Calculated properties

crystal	symmetry	system	method	remark	result	expt.
BaCaCu2O4	Amm2	-	DFT (PBEsol)	-	near-Fermi-level density of states (DOS, window half-width ≈ 0.2 eV) 0.187 states/eV per atom	-
W<sub>2</sub>O<sub>3</sub>S<sub>3</sub>	Cmm2	-	DFT-LDA	doubtful	near-Fermi-level density of states (DOS, window half-width ≈ 0.2 eV) 0.046 states/eV per atom	-
Mg4HfTiO8	P2221	+2.4% biaxial strain in the (001) plane	r2SCAN meta-GGA	-	longest center-to-vertex distance in the Hf coordination polyhedron 2.137 Å; perpendicular strain ε<sub>⊥</sub> along the (001) normal -2.685 %	-
selenium (Se)	Pmma	-	DFT (PBEsol)	doubtful	mean Fermi velocity ⟨v<sub>F</sub>⟩ 11.53 10⁵ m/s	-
face-centered cubic cobalt	-	-	DFT (PBEsol)	-	atomic volume 10.5 A^3/atom	volume 11.13 Å³/atom (291 K, diffraction)
Al<sub>3</sub>Ga<sub>2</sub>P<sub>4</sub>As	R3m	-	DFT (PBEsol)	doubtful: it includes the strain energy of another functional's geometry	ΔH<sub>f</sub> -0.47 eV atom⁻¹	-
fcc platinum	-	external pressure of 12 GPa	r2SCAN meta-GGA	-	computed VBM–CBM gap 0.00 eV	Pt (Fm-3m) at ambient pressure: band gap 0 eV (a metal, no gap)
B32 InLi	-	-	SevenNet-l3i5 (machine-learned potential)	-	atomic volume 20.5 A^3/atom	volume 19.53 Å³/atom (diffraction)
NiPtCo<sub>2</sub>Si<sub>4</sub>	Pm	(010) in-plane biaxial strain of +1%	DFT (PBEsol)	-	atomic volume 12.4 A^3/atom	-
Sn<sub>8</sub>AuPd	C222	(100) in-plane biaxial strain of +3%	r2SCAN+rVV10	-	computed VBM–CBM gap 0.00 eV	-
silicon carbide (SiC)	P6<sub>3</sub>mc	(0001) in-plane biaxial strain of -0.8%	GFN1-xTB (tight binding)	-	E(ε) − E(0) 2.244 meV per atom; mean in-plane stress σ<sub>∥</sub> (positive = tensile) -4.040 GPa	-
Al<sub>8</sub>C<sub>5</sub>	R-3m	-	SevenNet-l3i5 (machine-learned potential)	-	atomic volume 13.1 A^3/atom	-
Bi<sub>5</sub>Hf<sub>3</sub>La	P-62m	external pressure of 1.5 GPa	PET-OMat-S (machine-learned potential)	-	atomic volume 39.3 A^3/atom	-
ordered Ge<sub>0.5</sub>Si<sub>0.5</sub>O<sub>2</sub>	Cmmm	-	r2SCAN meta-GGA	-	directionally averaged hole effective mass (harmonic mean) 1.275 m0; Hill shear modulus 183.0 GPa; E<sub>Hill</sub> 451.5 GPa; VRH Poisson's ratio 0.234; v<sub>L</sub> (polycrystal) 9.925 km/s	-
ordered WTe<sub>0.5</sub>Se<sub>1.5</sub>	-	two-dimensional crystal	DFT (PBEsol)	without LO-TO splitting	highest Γ-point phonon frequency 295 1/cm	-
InGa2AlP4	P-4m2	+4.5% uniaxial strain along [001], other dimensions held	HSE06@PBE	-	computed lowest direct bandgap 1.953 eV	-
SnZrPb<sub>2</sub>O<sub>6</sub>	P4mm	ordering with P4mm symmetry, 67% of pairs unlike	HSE06 hybrid DFT	doubtful: it includes the strain energy of another functional's geometry	ΔE vs. I4mm order 23.20 meV per atom	-
Ba<sub>8</sub>Sb<sub>4</sub>OH<sub>2</sub>	I4/mmm	(001) in-plane biaxial strain of +1.2%	DFT (PBEsol)	-	atomic volume 34.1 A^3/atom	-
tetragonal SRO	I4/mcm	(001) in-plane biaxial strain of -0.8%	PW91	-	near-Fermi-level density of states (DOS, window half-width ≈ 0.2 eV) 0.456 states/eV per atom; spin polarization around the Fermi energy -28.25 %; largest atomic spin magnetic moment 1.191 μ_B	unstrained SrRuO3 (perovskite, Pnma): ordered moment 1.4 μB (for Ru, neutron diffraction)
Pt<sub>3</sub>HfSi<sub>4</sub>	Pm	+1.6% uniaxial deformation along [100]	r2SCAN meta-GGA	-	longest center-to-vertex distance in the Si coordination polyhedron 2.866 Å; mean lateral strain ε<sub>lat</sub> -0.624 %	-
WMo3Si8	C2/m	-	r2SCAN meta-GGA	-	minimum first-shell distance around Si 2.574 Å; longest center-to-vertex distance in the Si coordination polyhedron 2.632 Å	-
CaFe2HfO6	R32	at 6 GPa	DFT (PBE)	-	magnetization M 0.50 μB/atom	-
AgCo	R-3m	+2.25% uniaxial deformation along [0001]	DFT-LDA	-	atomic volume 13.4 A^3/atom	-
γ′-GaNi<sub>3</sub>	-	-	AM05	-	computed VBM–CBM gap 0.00 eV	band gap 0 eV (Cu3Au type, a metal, no gap)